Computed values

Crystal  Symmetry  Case  experiment  Theory  Calculated band gap [eV]
Zn3S2Te  I-4m2  -1.5% strain along the [001] axis, no transverse cell relaxation  -  r²SCAN  1.75
NiTe  Cmcm  with the lattice vectors of PtTe  -  r2SCAN+SOC  0.00
Ag3Ta  P-6m2  -  -  PBEsol  0.00
PbK2Se2O8  R-3m  -  -  HSE06  5.30
AuCaSrSb  F-43m  with the lattice vectors of SrCaAuBi  -  LDA  0.39
Zr2CS  R3m  -  Zr2CS (211 MAX phase, hexagonal, P63/mmc): band gap = 0 eV (metallic, no gap)  HSE06  0.00
Zn2Ag2MgSr  P-3m1  -  -  optB88-vdW  0.00
Co2Mn  Fd-3m  -  -  MS0  0.00
PbSi7C2Ge6  Imm2  under uniaxial strain of +0.8% in the [001] direction  -  LDA  0.00
Al2GaAs3  C222  -  -  vdW-DF3-opt2  1.08
CuNiRu2  R-3m  -  -  HISS  0.00
InAuZr4  P2/m  -  -  HISS  0.00
CsGeSbCl6  P312  -  -  optB88-vdW  3.08
NiSi  Pmmn  [001], [010] shear strain component = +3.38%  unstrained NiSi (Pnma): band gap = 0 eV (metallic, no gap)  PBEsol  0.00
MnCr3Hf2  R-3m  +3.6% strain along the [11-20] axis, no transverse cell relaxation  -  HISS  0.00
Ba3Sr4O7  Immm  -  -  r²SCAN  2.88